First-principles data

| Crystal | Symmetry | Case | Method | Remark | Result | experimental value |
|---|---|---|---|---|---|---|
| NbMoSe4 | - | ultrathin sheet, -0.8% in-plane biaxial strain | DFT (PBE) | - | D(E) averaged from about 0.2 eV below to about 0.2 eV above E_F 0.682 states/eV per atom; strain energy 1.794 meV atom⁻¹; average in-plane stress (tensile positive) -0.906 N/m | - |
| CaSrAl7Ge | P4mm | - | DFT (PBEsol) | - | calculated E_gap 0.00 eV | - |
| rock salt ZrC | - | - | DFT-LDA | - | D(E) averaged from about 0.2 eV below to about 0.2 eV above E_F 0.156 states/eV per atom; mean magnitude of the group velocity on the Fermi surface 5.571 10⁵ m/s; polarization-averaged intraband plasma energy 3.150 eV; mean ρ_0 × λ over crystal directions 31.53 10⁻¹⁶ Ω m² | - |
| RuTiAl2 | Fm-3m | - | DFT (PBEsol) | - | E_form -0.45 eV/atom | - |
| Ba2TiVS6 | P-3m1 | +2% isotropic strain within the (0001) plane | DFT (PBE) | - | net spin moment 0.01 μB per atom | - |
| Ti4CoBi2 | I4/mcm | - | DFT (PBE) | - | E_form -0.32 eV/atom | - |
| BaHg2As2 | I4/mmm | +2.4% strain along the [110] axis, no transverse cell relaxation | WC | - | D(E) averaged from about 0.2 eV below to about 0.2 eV above E_F 0.213 states/eV per atom; strain energy 3.334 meV atom⁻¹; uniaxial normal stress (compression negative) 1.703 GPa | - |
| Ge2Si | Pmn21 | -3% uniaxial strain along [001] | rev-vdW-DF2 | doubtful: so small a gap may close between the k-points | calculated E_gap 0.07 eV | - |
| LaRhIn | P-62m | - | DFT (PBEsol) | - | D(E) averaged from about 0.2 eV below to about 0.2 eV above E_F 0.791 states/eV per atom | - |
| KAg2PS4 | I-42m | +1% isotropic strain within the (100) plane | GLLB-SC | - | effective mass of electrons 0.26 m_e | - |
| CaSnO3 | Amm2 | - | PBE+D3(BJ) | doubtful: it includes the strain energy of another functional's geometry | energy per atom referenced to the Pm-3m structure -16.59 meV atom⁻¹ | - |
| HfSnO4 | R-3m | - | vdW-DF-cx | - | cell volume per atom 11.1 Å3/atom | - |
| YScN2 | I41/amd | - | DFT (PBE) | doubtful | lowest Γ-point phonon frequency excluding acoustic modes (imaginary reported as negative) -89.03 1/cm | - |
| Ba2CdGeO5 | Pmm2 | at 3 GPa | DFT (PBE) | - | D(E) averaged from about 0.2 eV below to about 0.2 eV above E_F 0.157 states/eV per atom | - |
| Hf2Ta3C5 | C2/m | - | PET-MAD-S 1.6 (machine-learned potential) | - | lowest Γ-point phonon frequency excluding acoustic modes (imaginary reported as negative) 98.02 1/cm | - |
| Ga2AlN3 | P3m1 | +0.8% biaxial strain in the (10-10) plane | PBE+D3(BJ) | - | calculated E_gap 2.36 eV | Ga2AlN3 (alloy, P63mc): band gap = 4.09 eV (film, photoluminescence peak) |